{"compound": "Sr-Ag-Al compound Sr2AgAl", "space_group": "P21/m", "system": "(100) face, 11.9 Å slab", "method": "HSE06", "calculated E_gap [eV]": 0.00}
{"compound": "lanthanum yttrium sulfide", "space_group": "P21/m", "system": "(001) face, 15.6 Å slab", "method": "r2SCAN+SOC", "calculated E_gap [eV]": 1.56}
{"compound": "CaZnAsCl", "space_group": "R-3m", "method": "HSEsol", "calculated E_gap [eV]": 1.72}
{"compound": "Sc2Pt3Sn", "space_group": "P-3m1", "system": "(10-10) surface, 11.9 Å film", "method": "r2SCAN+SOC", "calculated E_gap [eV]": 0.00}
{"compound": "Ti-Mn-In compound Ti2MnIn", "space_group": "P4/mmm", "system": "(110) face, 6.4 Å slab", "method": "HISS", "calculated E_gap [eV]": 0.00}
{"compound": "Rb2In2As2O", "space_group": "C2/m", "method": "mTASK", "calculated E_gap [eV]": 2.03}
{"compound": "Cd2HgS2Se", "space_group": "Imm2", "system": "(010) face, 6.3 Å slab", "method": "PBEsol", "calculated E_gap [eV]": 1.20}
{"compound": "tantalum dihydride", "system": "thin (111)-oriented layer, ~10 Å thick", "method": "HSE06", "calculated E_gap [eV]": 0.00}
{"compound": "barium calcium titanium oxide BaCaTi2O6", "space_group": "P4mm", "method": "HSE06", "calculated E_gap [eV]": 3.25}
{"compound": "Hf-Zr-Rh compound HfZr2Rh3", "space_group": "Immm", "method": "r2SCAN+SOC", "calculated E_gap [eV]": 0.00}
{"compound": "lanthanum nickel silicide La2Ni3Si2", "space_group": "C2/m", "method": "HISS+SOC", "calculated E_gap [eV]": 0.00}
{"compound": "Ag-Cu compound Ag3Cu7", "space_group": "P4/mmm", "system": "(110) face, 8.0 Å slab", "method": "HSE06", "calculated E_gap [eV]": 0.00}
{"compound": "silver zinc fluoride Ag2ZnF5", "space_group": "Cmcm", "system": "(110) face, 8.0 Å slab", "method": "HISS", "calculated E_gap [eV]": 0.17}
{"compound": "rubidium titanium selenide RbTiSe2", "system": "thin (001)-oriented layer, thickness t ≈ 8 Å (ordered-cell indices)", "method": "HISS", "calculated E_gap [eV]": 2.19}
{"compound": "Y2NBi", "system": "thin (100)-oriented layer, thickness t ≈ 11 Å (ordered-cell indices)", "method": "r2SCAN", "calculated E_gap [eV]": 0.00}
{"compound": "InGaPAs", "space_group": "Pmm2", "system": "(010) face, 10.2 Å slab", "method": "HISS", "calculated E_gap [eV]": 1.50}
{"compound": "RhTeCl", "space_group": "C2/m", "system": "2D form, number of layers: 1", "method": "TASK", "calculated E_gap [eV]": 1.59, "expt.": "bulk RhTeCl (C2/m): band gap = 0.7 eV (295 K, transmission EELS excitation onset)"}
{"compound": "Fe-Zn compound Fe4Zn3", "space_group": "I4/mmm", "system": "(001) face, 10.0 Å slab", "method": "BEEF-vdW", "calculated E_gap [eV]": 0.00}
{"compound": "calcium tungsten oxide Ca2WO5", "space_group": "C2", "method": "BEEF-vdW", "calculated E_gap [eV]": 3.70}
{"compound": "InSiCN", "space_group": "P3m1", "method": "r2SCAN", "calculated E_gap [eV]": 1.93}
{"compound": "GdPdAl", "system": "(10-10) film, about 12 Å thick, with Sc for the outermost Gd", "method": "HSE06", "calculated E_gap [eV]": 0.00}
{"compound": "sodium hexachloropalladate(IV)", "space_group": "R-3", "system": "2D form, number of layers: 1", "method": "HSE06+D3", "calculated E_gap [eV]": 3.23}
{"compound": "rubidium sodium lead arsenide RbNaPb2As2", "space_group": "P3m1", "system": "(11-20) face, 6.4 Å slab", "method": "HSE06", "calculated E_gap [eV]": 0.72}
{"compound": "Mo2SSe2Te", "space_group": "C2/m", "system": "2D form, number of layers: 1", "method": "HSE06+D3", "calculated E_gap [eV]": 2.01}